Computed values

| formula | space group | case | theory | remark | result | lab value |
|---|---|---|---|---|---|---|
| NbWCSi | Pmm2, No. 25 | fixed WMoCSi cell | r2SCAN meta-GGA | - | average nearest-neighbor distance ⟨dNN⟩ 2.280 angstrom; average of the 2 shortest interatomic distances from the Nb site 2.228 angstrom | - |
| SiO2 | P21/c, No. 14 | under biaxial strain of -2.4% in the (001) plane | r2SCAN meta-GGA | without LO-TO splitting | maximum zone-center phonon frequency (no LO-TO splitting) 1212 cm-1 | unstrained SiO2 (P42/mnm): highest zone-centre phonon = 966.2 cm⁻¹ (Raman) |
| AuV2 | C2/m, No. 12 | -2.4% [001] uniaxial strain | MS0 | - | volume per atom 14.3 Å³ per atom | - |
| BaSr2ZnSi2O8 | P-3m1 | - | r2SCAN meta-GGA | - | frequency of the lowest Γ-point optical mode (negative values denote imaginary frequencies) 47.82 cm-1; mean electronic dielectric constant ε∞ 3.272; long-wavelength index of refraction (isotropic average) 1.809; birefringence (ne − no) 0.042 | - |
| AgNi2AlO4 | I-42m | on the lattice of AgZn2AlO4 | PET-OMat-S (machine-learned potential) | - | frequency of the lowest Γ-point optical mode (negative values denote imaginary frequencies) 60.50 cm-1 | - |
| MgGa2SnN4 | Pmm2 | - | PET-MAD-S 1.6 (machine-learned potential) | - | bulk elastic modulus 150 GPa | - |
| Al2Ga2BSb5 | R3m, No. 160 | - | PET-OMAD-S (machine-learned potential) | - | GH 29.19 GPa; VRH Young's modulus 74.39 GPa; second-order elastic constant C11 94.85 GPa; second-order elastic constant C12 33.21 GPa; second-order elastic constant C13 31.51 GPa; second-order elastic constant C33 113.2 GPa | - |
| Zr6ZnMgO2 | Fm-3m, No. 225 | - | PBEsol+U | - | transverse wave speed cT in a polycrystalline solid 1.949 km/s; θD from elastic constants 254.5 K | - |
| 3R-MoTe2 | R3m, No. 160 | at p = 6 GPa | r²SCAN+rVV10 | - | lattice parameter a 3.474 angstrom; length of lattice vector c 19.97 angstrom; ρ_calc 8.382 g cm⁻³; average nearest-neighbor distance ⟨dNN⟩ 2.693 angstrom; smallest first-neighbour distance of tellurium 2.692 angstrom; longest Te bond length in the first coordination shell 2.696 angstrom | MoTe2 (P63/mmc) at ambient pressure: density = 7.7 g/cm³ |
| ZnCuPtBa | R3m, No. 160 | - | HSEsol | doubtful | mean Fermi speed 5.681 10⁵ m/s | - |
| Li2MgSiSe3S | P1 | - | DFT (PBEsol) | - | frequency of the lowest Γ-point optical mode (negative values denote imaginary frequencies) 68.44 cm-1; mean electronic dielectric constant ε∞ 4.838; long-wavelength index of refraction (isotropic average) 2.200 | - |
| Pd2Pt3 | P-3m1, No. 164 | - | SevenNet-l3i5 (machine-learned potential) | - | ΔHf -0.01 eV atom⁻¹ | - |
| RuTa2Ti | Immm, No. 71 | - | SOGGA | - | volume per atom 15.9 Å³ per atom | - |
| MoSrO4 | Cmcm, No. 63 | - | DFT (PBEsol) | - | θD from elastic constants 271.6 K | MoSrO4 (I41/a): Debye temperature = 373 K (calorimetric, relaxation calorimetry) |
| MgGe2O5 | Cmcm, No. 63 | - | r²SCAN+D3(BJ)-ATM | - | low-frequency dielectric constant 11.8 | - |
| AgCd2InS4 | I-42m | at 3 GPa | r2SCAN meta-GGA | - | volume per atom 23.9 Å³ per atom | - |
| BaBe2N2 | I4/mcm | - | DFT-LDA | - | calculated bandgap energy 1.18 eV | - |
| YNi2Si2 | I4/mmm | -1% biaxial strain in the (110) plane | OFR2 | - | D(E) averaged from about 0.2 eV below to about 0.2 eV above EF 0.590 states/eV per atom; strain energy per atom 2.421 meV/atom; mean in-plane stress σ∥ (positive = tensile) -2.437 GPa | - |
| Ga2SrSe2Te2 | Cccm, No. 66 | - | TASK | - | conduction-band effective mass 0.35 mₑ | - |
| orthorhombic SiSe2 | Ibam | - | r²SCAN+D3(BJ) | - | ρ_calc 3.682 g cm⁻³; average nearest-neighbor distance ⟨dNN⟩ 2.281 angstrom; lattice parameter a 5.944 angstrom; length of lattice vector c 5.839 angstrom; mean separation ⟨d⟩ between selenium and its 2 closest neighbors 2.281 angstrom | density = 3.65 g/cm³, a = 5.76, b = 6.03, c = 9.76 Å (diffraction, on the paper's own axes) |
| ordered AlAs0.5Sb0.5 | I-42d, No. 122 | under biaxial strain of +2.4% in the (001) plane | r2SCAN meta-GGA | without LO-TO splitting | maximum zone-center phonon frequency (no LO-TO splitting) 353 cm-1 | - |
| CSi9 | R3m | - | HSE06 hybrid DFT | - | ΔHf 0.21 eV atom⁻¹ | - |
| PtRu2Y3 | P4/mmm, No. 123 | - | r²SCAN+rVV10 | - | calculated bandgap energy 0.00 eV | - |
| PdCaAs2O6 | R3, No. 146 | - | DFT-LDA | doubtful: the cell may not be fully relaxed | calculated bandgap energy 1.00 eV | - |